First-principles data

With r²SCAN+U, we obtain for Br6FeRu (space group P312) a crystal density of 4.53 g cm⁻³.
Calculations on CsF7Lu2 (space group Cmmm) with DFT-r2SCAN yield a crystal density of 6.07 g cm⁻³, a formation energy with respect to competing phases of -2 meV atom⁻¹ and an E_coh per atom of 5.69 eV/atom.
With r²SCAN+rVV10, we obtain for BrCrLi2Se2 (space group R-3m) (remark: the magnetic order is undecided) a total magnetic moment per atom of 0.50 μ_B/atom.
With DFT-r2SCAN, we obtain for NbRuTi2 (space group P4/mmm) a total magnetic moment per atom of 0.00 μ_B/atom.
Calculations on BiGdO8P2 (space group I-4m2) with DFT-r2SCAN (remark: the magnetic order is undecided) yield a maximum local moment m_max of 6.89 Bohr magnetons, a magnetic polarization J of 0.53 T and an E(lowest non-FM order) − E(FM) of 0.0 meV per magnetic atom.
With DFT-HSE06, we obtain for HfHgO8P2 (space group C2/m) an enthalpy of formation of -2.43 eV/atom.
With vdW-DF3-opt2, we obtain for Na3ScSe5Zr (space group Cm) a formation energy with respect to competing phases of 30 meV atom⁻¹.
With DFT-r2SCAN, we obtain for Co3Sb4Y3 (space group Fdd2) a maximum local moment m_max of 1.50 Bohr magnetons, a magnetic polarization J of 0.00 T, a modulus of the electron spin polarization P(E_F) of 0.0 % and an E(lowest non-FM order) − E(FM) of -55 meV per magnetic atom.
Calculations on F6PaV (space group Fm-3m) with r²SCAN+U yield an enthalpy of formation of -3.69 eV/atom.
With DFT-r2SCAN, we obtain for Os2S3Sb (space group C2/m) a total magnetic moment per atom of 0.00 μ_B/atom.
Calculations on CNaO3 (space group P2_1/c) with DFT-r2SCAN (remark: the magnetic order is undecided) yield a maximum local moment m_max of 0.30 Bohr magnetons, a magnetic polarization J of 0.19 T and an E(lowest non-FM order) − E(FM) of 0.0 meV per magnetic atom.
Calculations on DyOCl (space group P4/nmm) with DFT-r2SCAN yield a cell volume per atom of 16.8 Å³/atom.
Calculations on Cl2O3Ti2 (space group I2_13) with DFT-r2SCAN (remark: without LO-TO splitting) yield a highest Γ-point phonon frequency of 973 1/cm.
Calculations on BiCoO3 (space group R-3) with r²SCAN+rVV10 yield a bulk modulus B_0 of 51 GPa.
With DFT-r2SCAN, we obtain for TaMoC (space group Pca21) a modulus of rigidity (G) of 156 GPa and a Young's modulus of elasticity of 397 GPa.
With r²SCAN+U, we obtain for F4LiV (space group P2_1/c) (remark: the magnetic order is undecided) a total magnetic moment per atom of 0.33 μ_B/atom.
Calculations on B2NaNbO6 (space group R-3c) with DFT-r2SCAN yield a total magnetic moment per atom of 0.00 μ_B/atom.
With r²SCAN+U, we obtain for LaNaNiO6Ru (space group P2_1) a crystal density of 5.97 g cm⁻³ and a D(E_F) of 0.20 per eV per atom.
Calculations on BeF2O2Si (space group P-42_1m) with rev-vdW-DF2 yield a cell volume per atom of 10.6 Å³/atom.
With DFT-r2SCAN, we obtain for SrRh2 (space group P63/mmc) a crystal density of 8.57 g cm⁻³, a formation energy with respect to competing phases of 12 meV atom⁻¹, an E_coh per atom of 4.49 eV/atom and a D(E_F) of 0.72 per eV per atom. Measurements on SrRh2 (Cu2Mg type (C15), Fd-3m) find a density of 8.605 g/cm³.
Calculations on FeO3Rb2 (space group C2/c) with r²SCAN+U yield an enthalpy of formation of -1.57 eV/atom.
With r²SCAN+rVV10, we obtain for HfPbSe3 (space group P2_1/m) a cell volume per atom of 28.9 Å³/atom.
With r²SCAN+U, we obtain for inverse spinel nickel ferrite (space group Imma) a maximum local moment m_max of 3.96 Bohr magnetons and a magnetic polarization J of 0.32 T. Experimentally, NiFe2O4 (inverse spinel, Fd-3m) has an ordered moment of 4.86 μB (for Fe, tetrahedral A site, neutron diffraction). Experimentally, NiFe2O4 (spinel, Fd-3m) has a saturation magnetisation of 0.34 T (293 K).
With RPBE, we obtain for BCoMo (space group Pnma) (compare: mixture) a GGA-RPBE atomic volume of 10.39 Å³/atom and a RPBE formation energy of -0.423 eV/atom. In experiments on BCoMo (Pnma), the volume is 10.39 Å³/atom (diffraction).